PET-OMat-S (machine-learned potential) predicts that Al2BP3 (space group P3m1, trigonal) (under 1.5 GPa pressure) has a lattice thermal conductivity (κ_xx + κ_yy + κ_zz)/3 at room temperature of 32.10 W/(m K), a κ_lat ⊥ c at room temperature of 31.89 W/(m K), a lattice thermal conductivity κ_L along c at room temperature of 32.51 W/(m K) and a κ_l,avg (300 K, no isotope scattering) of 32.22 W/(m K).

AM05+SOC gives NbCd2 (space group P6/mmm) a density of states within about 0.2 eV of the Fermi energy of 1.146 states/eV per atom and an average band velocity magnitude at E_F of 2.180 10⁵ m/s.

LDA predicts that Ta3Co2In3 (space group P-62m, hexagonal) has a total magnetic moment per atom of 0.11 Bohr magnetons per atom.

PET-MAD-S 1.6 (machine-learned potential) predicts that Be3Zn3SeTe5 (space group P3m1, trigonal) has a G_VRH of 31.13 GPa, a VRH Young's modulus of 77.94 GPa, an elastic stiffness coefficient c11 of 94.17 GPa, an elastic stiffness coefficient c12 of 34.09 GPa, an elastic stiffness coefficient c13 of 23.96 GPa and an elastic stiffness coefficient c33 of 119.3 GPa.

r²SCAN gives ordered Ge0.25Sn0.75O2 (space group Pmmm, orthorhombic) a lowest optical phonon frequency at Γ (imaginary shown as negative) of 89.93 cm-1, a lattice thermal conductivity (κ_xx + κ_yy + κ_zz)/3 at room temperature of 20.78 W/(m K) and a κ_l,avg (300 K, no isotope scattering) of 21.45 W/(m K).

MACE-MPA-0 (machine-learned potential) predicts that Ag4SnSb (space group P4mm) has a lowest optical phonon frequency at Γ (imaginary shown as negative) of 46.30 cm-1.

SevenNet-0+D3(BJ) (machine-learned potential) gives ordered PbGe0.5Si0.5O4 (space group C2/m, monoclinic) a volume per atom of 11.3 Å3/atom.

GGA-PBEsol gives Na2LiBi (space group P63/mmc, hexagonal) an elastic stiffness coefficient c44 of 11.67 GPa, a ν_H of 0.204, a speed of sound (longitudinal, polycrystalline) of 3.197 km s⁻¹, a transverse wave speed c_T in a polycrystalline solid of 1.948 km s⁻¹ and a Debye characteristic temperature from elastic data of 213.8 K.

GGA-PBEsol predicts that Cd3HgZn2Te6 (space group Cm, monoclinic) has a transverse wave speed c_T in a polycrystalline solid of 1.640 km s⁻¹ and a Debye characteristic temperature from elastic data of 172.5 K.

SevenNet-0 (machine-learned potential) gives Sr2RuGaO6 (space group Fm-3m, cubic) (remark: not the ground state; without LO-TO splitting) a maximum zone-center phonon frequency (no LO-TO splitting) of 760 cm-1.

MACE-MPA-0 (machine-learned potential) gives CrIr3 (space group Pm-3m, cubic) (+2% [111] uniaxial strain) a lowest optical phonon frequency at Γ (imaginary shown as negative) of 105.8 cm-1.

SG4 predicts that TaP (tantalum phosphide) (space group I41md, tetragonal) ([110] axis strained by -2.4%, remaining dimensions unchanged) (remark: without LO-TO splitting) has a maximum zone-center phonon frequency (no LO-TO splitting) of 422 cm-1. As measured, unstrained TaP (I41md) has a highest zone-centre phonon of 411 cm⁻¹ (single crystal, Raman at room temperature).

HSE06 predicts that ScSi2 (scandium disilicide) (space group Cmcm, orthorhombic) has a lowest optical phonon frequency at Γ (imaginary shown as negative) of 162.8 cm-1.

HSE06 predicts that AlW3 (space group P4/mmm, tetragonal) has a volume per atom of 15.4 Å3/atom.

r²SCAN+D4 gives 10H-SiC (space group P3m1) (at 8 GPa) a computed direct band gap of 3.558 eV. As measured, SiC (cubic, F-43m) at ambient pressure has a smallest direct gap of 6.0 eV (300 K).

r²SCAN gives CuAuCdGeS3Te (space group P1, triclinic) (under 2 GPa pressure) a lowest optical phonon frequency at Γ (imaginary shown as negative) of 38.88 cm-1.